Computed values

[r2SCAN+rVV10] Mo2S2SeTe (space group P3m1), -1% biaxial strain in the (0001) plane: volume = 20.0 Å³/atom
[HSE] Sc2Fe4SiGeC2 (space group Amm2) (remark: doubtful: the average over energy may be far from the value at the Fermi level itself, and can even change the other way): density of states within about 0.2 eV of the Fermi level = 0.427 states/eV per atom
[r²SCAN] Cr3Te4 (space group R-3): lowest optical phonon at the zone centre (negative if imaginary) = 69.57 cm⁻¹
[GGA-PBEsol] KCaPO4 (space group P21/c): mean distance from the Ca site to its first shell of neighbours = 2.260 Å
[r²SCAN] Bi2AlS4I (space group C2/m), -2% (001) biaxial strain: longest distance from S to its first shell of neighbours = 2.682 Å, strain normal to the (001) plane = 1.962 %
[rVV10] C7H5Bi (space group Pc) (remark: without LO-TO splitting): highest zone-center phonon = 3347 cm-1
[r²SCAN] HfV2N3 (space group P21/m): formation energy = -1.41 eV/atom
[r²SCAN] Ba5Cd (space group C2/m): formation energy = -0.10 eV/atom
[RPA@r2SCAN] PtPdCdIn (space group Pmmm): formation energy = -0.52 eV/atom
[rVV10] 2H-NbSe2 (space group P63/mmc), +2% uniaxial strain along [11-20]: volume = 23.2 Å³/atom [lab value: unstrained NbSe2 (P63/mmc): volume = 21.44 Å³/atom (diffraction)]
[r²SCAN] Ta4IrMg3 (space group Pmmm): density = 11.73 g/cm³, mean distance to the nearest neighbour = 2.737 Å, lattice constant a = 4.408 Å, lattice constant b = 4.766 Å, lattice constant c = 6.662 Å, mean distance from the Mg site to its 12 nearest neighbours = 2.978 Å
[GLLB-SC] C6H12S2 (space group P-1), under 0.5 GPa: calculated band gap = 3.95 eV